## 1T-HfSe2 (P-3m1), Sb substituting for Hf, 1 in 9
HSE06+D3(BJ) results
calculated widest gap near the Fermi level: 1.031 eV
calculated gap between filled and empty levels: 0.000 eV
measured: undoped HfSe2 (P-3m1): band gap = 1.0 eV (295 K, scanning tunnelling spectroscopy)

## Nb1 Se1 Te2 (Pm)
r2SCAN+D3(BJ) results
remark: doubtful: the cell and its end members may not have kept one structure
energy of mixing from NbTe3 and NbSe3 in the P21/m structure: 21.78 meV/atom

## Ba1 Pb1 S4 Sr1 (P21/m)
PET-OMat-S (machine-learned potential) results
highest zone-centre vibration of the computed cell: 335.2 cm⁻¹

## C2 N3 Ti8 (C2/m), neutral nitrogen vacancy defect (VN) (site 2 of 2), supercell of 26 atoms
r2SCAN results
mean outward shift of the defect site's first shell of neighbours: 0.057 Å
largest shift of a host atom: 0.074 Å

## Cs2SiH2F4 (C2/m), (010) surface, 11.8 Å film
PBEsol results
calculated band gap: 4.1 eV

## β-SrHN, (0 0 1) surface, film 11.1 angstroms in thickness
PET-OMat-S (machine-learned potential) results
surface energy: 0.4 J/m2

## LiCe2O3H (Immm), (100) surface, 3.4 Å film
PBEsol+SOC results
density of states within about 0.2 eV of the Fermi level: 1.668 states/eV per atom
largest spin moment on one atom: 0.822 μB
largest orbital moment on one atom, in size: 0.626 μB

## Cu1 Na5 O2 S1 (P4/mmm), manganese incorporated on the copper sublattice (MnCu), 1 of 4 replaced
r2SCAN results
net spin moment of the cell: 4 μB
largest spin moment on one atom: 3.867 μB

## Pd2 Pt7 (P-31m)
PBEsol results
bulk modulus: 272 GPa

## Al2 Ba1 Ge2 (Fmmm)
HSE06 results
calculated band gap: 0.0 eV

## In3 Pd12 W1 (P4/mmm), neutral palladium vacancy defect (VPd) (site 4 of 5), supercell of 32 atoms
r2SCAN results
mean outward shift of the defect site's first shell of neighbours: -0.054 Å
largest shift of a host atom: 0.201 Å

## Fe1 In2 S4 (I-42m), (1 0 1) surface, film 9.9 angstroms in thickness
LDA results
density of states within about 0.2 eV of the Fermi level: 0.438 states/eV per atom
spin polarisation near the Fermi level: -99.83 %
largest spin moment on one atom: 2.991 μB

## Cu1 P1 Si1 Zr1 (P4/nmm), (1 0 0) surface, film 5.3 angstroms in thickness
r2SCAN results
surface energy: 2.0 J/m2

## Ba1 O4 S1 (Pnma)
LDA results
calculated smallest direct gap: 6.044 eV

## La2 Mg1 O6 Zr1 (P21/c), (0 1 0) surface, film 8.6 angstroms in thickness
WC results
electron affinity: 1.8 eV

## Ga1 Mn2 V1 (Fm-3m)
r2SCAN results
remark: doubtful
lattice constant a: 6.052 Å
density: 6.908 g/cm³
mean distance to the nearest neighbour: 2.621 Å
shortest distance between two atoms: 2.621 Å
measured: a = 5.905 Å (L21, 298 K)

## Co2 Mo1 Pt1 (I-4m2)
MACE-MPA-0 (machine-learned potential) results
lowest optical phonon at the zone centre (negative if imaginary): 111.8 cm⁻¹

## TeSePtS6 (Cm)
PBEsol results
remark: doubtful: it includes the strain energy of another functional's geometry
energy of mixing from Te2PtS6 and Se2PtS6 in the C2/m structure: 22.01 meV/atom

## Mg3 Pt1 Si2 Y3 (P-62m)
SCAN+rVV10 results
remark: doubtful: it includes the strain energy of another functional's geometry
energy of formation: -0.9 eV/atom

## Ti2GaC (R-3m), (11-20) surface, 9.1 Å film
HSE06 results
calculated band gap: 0.0 eV

## Ba1 F6 K1 V1 (P3m1)
PBEsol+DMFT results
largest lasting moment of a d shell in the paramagnet: 1.963 μB
largest instantaneous moment of a d shell: 2.080 μB

## Ga1 In1 K2 Te4 (I-4)
PBEsol+D3(BJ) results
remark: doubtful: it relaxed to a cell whose proportions differ from the given one's by over 8%
volume: 34 Å³/atom

## Ga1 Sc5 Te4 (I4/m)
r2SCAN+SOC results
remark: doubtful: it includes the strain energy of another functional's geometry
energy of formation: -1.2 eV/atom

## ScCu4Al (F-43m), neutral N interstitial, 24-atom cell, from the pure elements
HSE06 results
remark: doubtful: it includes the strain energy of another functional's geometry
defect formation energy: 0.7 eV